{"formula": "ordered FeGa0.25Al0.75", "sg": "No. 139", "xc": "DFT (r2SCAN)", "mass per unit volume [g/cm³]": 6.08, "energy relative to competing phases [meV atom⁻¹]": 68, "cohesion energy [eV/atom]": 4.19, "DOS at the Fermi level [per eV per atom]": 0.45}
{"formula": "BaMn2O3", "sg": "No. 71", "observed": "ordered moment = 4.7 μB (for Mn, roughly, at 3 K, by neutron diffraction, on a powder)", "xc": "DFT (r2SCAN)", "maximum local moment m_max [μB]": 3.92, "μ0M [T]": 0.00, "min(E_non-FM) − EFM [meV per magnetic atom]": -129}
{"formula": "pyrochlore Cd2Ru2O7", "case": "(110) surface", "xc": "DFT (r2SCAN)", "surface formation energy [J/m^2]": 1.32}
{"formula": "CrN2", "sg": "No. 194", "xc": "r2SCAN, at 300 K with vibrations", "equilibrium volume at 300 K (r2SCAN + phonons) [Å³/atom]": 7.86}
{"formula": "BiCo2O6", "sg": "No. 136", "xc": "hybrid DFT (HSE06)", "calculated energy gap [eV]": 0.00}
{"formula": "Fe2Rh5Si", "sg": "No. 123", "xc": "DFT (r2SCAN)", "formation enthalpy [eV/atom]": -0.32}
{"formula": "Nb2Co3Ga", "sg": "P63/mmc", "xc": "r2SCAN, harmonic", "upper limit of the r2SCAN phonon spectrum [cm-1]": 346, "lowest phonon frequency at cell-doubling wave vectors from r2SCAN (negative values denote imaginary modes) [cm-1]": 54, "r2SCAN ratio of the top to the bottom of the first phonon gap (1 if gapless)": 1.04, "volumetric heat capacity at 298 K in the harmonic approximation (r2SCAN) [MJ/(m³·K)]": 2.799}
{"formula": "CaNi2Ge2", "sg": "I4/mmm", "case": "(001) surface, no spin", "xc": "r2SCAN+rVV10", "E_vac − EF [eV]": 2.49}
{"formula": "CdInAsS", "sg": "No. 160", "xc": "hybrid DFT (HSE06)", "magnetization M [Bohr magnetons per atom]": 0.00}
{"formula": "chalcopyrite-type ZnSnP2", "case": "(112) surface", "xc": "r2SCAN+rVV10", "remark": "may be polar", "surface formation energy [J/m^2]": 1.15}
{"formula": "Ta3SiC", "sg": "No. 63", "xc": "DFT (r2SCAN)", "mass per unit volume [g/cm³]": 13.68, "energy relative to competing phases [meV atom⁻¹]": 12, "cohesion energy [eV/atom]": 7.87, "DOS at the Fermi level [per eV per atom]": 0.40}
{"formula": "BaNiO3-type BaTiS3", "observed": "band gap = 0.27 eV (lowest infrared absorption edge)", "xc": "r2SCAN+rVV10", "calculated energy gap [eV]": 0.00}
{"formula": "chalcopyrite CuGaTe2", "observed": "thermal conductivity = 0.064 W/(cm K) (chalcopyrite), thermal conductivity = 7.4 W/(m K) (300 K)", "xc": "r2SCAN+rVV10", "κL along a at 300 K (BTE, r2SCAN) [W/m·K]": 13.17, "κph(300 K) parallel to b from the Peierls–Boltzmann equation at the r²SCAN level [W/m·K]": 13.17, "c-axis lattice thermal conductivity at 300 K from the Boltzmann transport equation with r2SCAN [W/m·K]": 13.16, "Λ50 at 300 K (phonon BTE, r2SCAN) [nm]": 192.6, "direction-averaged phonon thermal conductivity of the isotopically pure crystal at 300 K from the Boltzmann transport equation with r2SCAN [W/m·K]": 13.44, "τ_4ph⁻¹/τ_tot⁻¹ for heat-carrying modes (r2SCAN-BTE, T = 300 K) [%]": 15.8}
{"formula": "Cu3Mo2O9", "sg": "No. 62", "xc": "r2SCAN+U", "mass per unit volume [g/cm³]": 4.50, "energy relative to competing phases [meV atom⁻¹]": 9}
{"formula": "Rb2HgSnSe4", "sg": "No. 121", "xc": "derived from AMSET without the carriers' screening of phonons (r2SCAN's bands fitted to HSE06's, with spin-orbit coupling), and from the phonons' Boltzmann equation (r2SCAN+rVV10)", "peak n-type ZT at 900 K with the lattice thermal conductivity scaled from 300 K": 1.43}
{"formula": "MgAg6Sn", "sg": "P4/mmm", "xc": "DFT-PBEsol", "mass per unit volume [g/cm³]": 9.36, "energy relative to competing phases [meV atom⁻¹]": 12, "DOS at the Fermi level [per eV per atom]": 0.30}
{"formula": "Zr3Ru", "sg": "Cmcm", "xc": "DFT (r2SCAN)", "formation enthalpy [eV/atom]": -0.28}
{"formula": "Cu2HgSiTeS3", "sg": "No. 8", "case": "gap: own, wavelength: 589, thickness: 500", "xc": "DFT (r2SCAN)", "calculated absorption onset relative to the band gap [eV]": 0.11, "calculated Kane energy at the minimum direct band gap [eV]": 1.66, "refractive index at a wavelength of 589 nm": 3.18, "birefringence at 589 nm": 0.277}
{"formula": "LiTa3O8", "sg": "No. 14", "case": "(101) surface", "xc": "DFT (r2SCAN)", "surface formation energy [J/m^2]": 1.15}
{"formula": "LaBiAl2O6", "sg": "No. 44", "xc": "DFT (r2SCAN)", "maximum thickness-mode coupling k_t² for longitudinal bulk acoustic waves [%]": 10.82, "d33,max [pC/N]": 18.9, "piezoelectric coefficient e33 along the direction of its maximum [C/m²]": 3.49, "maximum effective transverse piezoelectric coefficient e31,f [C/m²]": 2.10, "largest g33 over all crystal orientations [mV m/N]": 35.0, "max. harvester FoM e31,f²/ε [GPa]": 7.7}
{"formula": "MgAl2O4 spinel", "sg": "No. 227", "observed": "thermal conductivity = 14.6 W/(m K) (spinel, 298 K)", "xc": "Boltzmann equation in the hybrid HSE06", "HSE06 BTE fraction of phonon thermal conductivity arising from intermode tunneling at 300 K [%]": 3.47, "κL anisotropy (max/min) at 300 K from the HSE06 phonon BTE": 1.00, "κL along the lowest-κL direction (HSE06, 300 K) [W/m·K]": 36.1, "mean frequency-normalised phonon linewidth at 300 K from HSE06 Boltzmann transport [%]": 0.79, "average lattice thermal conductivity at 300 K from the Boltzmann transport equation (HSE06) [W/m·K]": 36.10}
{"formula": "Tm3Ni3Al", "sg": "No. 63", "xc": "DFT (r2SCAN)", "volume per atom [Å³/atom]": 18.1}
{"formula": "HgGa4As4S", "sg": "No. 82", "xc": "r2SCAN+rVV10", "magnetization M [Bohr magnetons per atom]": 0.00}
{"formula": "ordered ZnSe0.25S0.75", "sg": "No. 160", "xc": "r2SCAN, from the elastic constants", "polycrystalline P-wave velocity VP [km/s]": 5.19, "shear-wave speed in the polycrystal [km/s]": 2.77, "ΘD (elastic) [K]": 333}